{"compound": "Ag2BPt6", "space_group": "No. 225", "method": "BEEF-vdW", "remark": "doubtful", "density of states within about 0.2 eV of the Fermi energy [states/eV per atom]": 0.895}
{"compound": "KLiNaTe4V", "space_group": "No. 82", "method": "MVS", "electron effective mass [m0]": 0.92}
{"compound": "Ba2Br5", "space_group": "No. 72", "method": "r2SCAN+SOC", "density of states within about 0.4 eV of the Fermi energy [states/eV per atom]": 0.216}
{"compound": "CsRb2As", "space_group": "Fm-3m", "method": "r²SCAN", "hole effective mass (harmonic mean over directions) [m0]": 0.905}
{"compound": "YCuS2", "space_group": "P3m1", "method": "HSE", "remark": "without LO-TO splitting", "highest phonon wavenumber at q = 0 (without LO–TO splitting) [cm⁻¹]": 334}
{"compound": "cesium hexafluoroosmate(V)", "space_group": "No. 166", "method": "GGA-PBEsol", "softest optical mode frequency at q = 0 (negative if unstable) [cm⁻¹]": -28.82}
{"compound": "Ag5Ni", "space_group": "No. 65", "method": "r²SCAN", "remark": "without LO-TO splitting", "highest phonon wavenumber at q = 0 (without LO–TO splitting) [cm⁻¹]": 182}
{"compound": "m-hafnium dioxide", "system": "pressure: 2 GPa", "method": "r²SCAN", "G_Hill [GPa]": 108.8, "E_VRH [GPa]": 277.5, "Hill-averaged Poisson ratio": 0.276, "aggregate compressional wave velocity V_P [km s⁻¹]": 5.827, "transverse acoustic velocity v_T in polycrystalline form [km s⁻¹]": 3.242, "experiment": "HfO2 (P21/c) at ambient pressure: shear modulus 109.2 GPa (powder, sonic resonance at room temperature); HfO2 (monoclinic, P21/c) at ambient pressure: Young's modulus 246 GPa (ceramic, 298 K); HfO2 (phase not stated) at ambient pressure: Poisson's ratio 0.25 (bulk value)"}
{"compound": "ordered AlP0.2As0.4Sb0.4", "space_group": "No. 160", "method": "r²SCAN", "electron effective mass [m0]": 0.35}
{"compound": "Co2LaMn", "space_group": "No. 166", "method": "SevenNet-0 (machine-learned potential)", "softest optical mode frequency at q = 0 (negative if unstable) [cm⁻¹]": 49.35}
{"compound": "ZrV2C", "space_group": "P63/mmc", "method": "GGA-PBEsol", "mean atomic volume [A^3/atom]": 13}
{"compound": "Al2As2InN", "space_group": "No. 119", "method": "r²SCAN", "softest optical mode frequency at q = 0 (negative if unstable) [cm⁻¹]": 63.57}
{"compound": "O9Sr3Ti2Zr", "space_group": "No. 164", "system": "biaxial ε_∥ = +2.4%, (0001) plane", "method": "HSE03", "calculated E_gap [eV]": 3.2}
{"compound": "Na2HgF5", "space_group": "P4/mmm", "method": "r²SCAN", "density [g/cm^3]": 4.016, "average nearest-neighbor distance ⟨d_NN⟩ [Å]": 2.290, "a-axis length [Å]": 5.674, "length of lattice vector c [Å]": 4.387, "⟨d⟩ from the Na site to its 10 NNs [Å]": 2.946}
{"compound": "ordered PtSe1.5Te0.5", "space_group": "No. 156", "method": "rVV10", "mean atomic volume [A^3/atom]": 23}
{"compound": "CuInSb", "space_group": "No. 129", "method": "rSCAN", "formation enthalpy [eV atom⁻¹]": 0.1}
{"compound": "ordered Ta0.5Nb1.5Ru", "space_group": "No. 38", "method": "r²SCAN", "average distance from Nb to its 14 nearest neighbors [Å]": 2.967}
{"compound": "Ge2NbSi2Ti3", "space_group": "No. 47", "method": "MACE-MPA-0 (machine-learned potential)", "remark": "without LO-TO splitting", "highest phonon wavenumber at q = 0 (without LO–TO splitting) [cm⁻¹]": 332}
{"compound": "B5P2AsSb2", "space_group": "R3m", "method": "GGA-PBEsol", "mean atomic volume [A^3/atom]": 14}
{"compound": "RbYIn2F6", "space_group": "R3", "method": "TM", "calculated E_gap [eV]": 3.2}
{"compound": "Rh2TiY", "space_group": "No. 123", "method": "GGA-PBEsol", "bulk resistivity at room temperature [μΩ·cm]": 33}
{"compound": "CFN2Sc", "space_group": "No. 63", "method": "PET-OMAD-S (machine-learned potential)", "mean atomic volume [A^3/atom]": 10}
{"compound": "SeSiY2", "space_group": "No. 123", "method": "PET-OMAD-S (machine-learned potential)", "remark": "without LO-TO splitting", "highest phonon wavenumber at q = 0 (without LO–TO splitting) [cm⁻¹]": 274}
{"compound": "InAl4P4Sb", "space_group": "R3m", "system": "+1.5% uniaxial strain along [11-20]", "method": "optB88-vdW", "calculated E_gap [eV]": 0.3}